Computed values

TlLuYF7 (space group Cmcm) by r²SCAN => mean atomic volume 16.8 Å^3/atom
AlRbSi (space group P4/nmm, #129) by r2SCAN+rVV10 => mean atomic volume 26.3 Å^3/atom
thulium tritelluride (space group Cmcm, #63) by GGA-PBE => mean atomic volume 31.3 Å^3/atom [experiment: volume 28.79 Å³/atom (300 K, diffraction)]
SmPtSb (space group F-43m) by GGA-PBE => mean atomic volume 25.1 Å^3/atom
KCsS3 (space group Pnma, #62) by r2SCAN+rVV10 => mean atomic volume 30.5 Å^3/atom
IrSBr (space group F-43m, #216) by GGA-PBE => mean atomic volume 24.3 Å^3/atom
PrSI (space group P21/c, #14) by GGA-PBE => mean atomic volume 32.0 Å^3/atom
N2TeS2Cl2 (space group C2/c, #15) by r2SCAN+D4 => mean atomic volume 23.0 Å^3/atom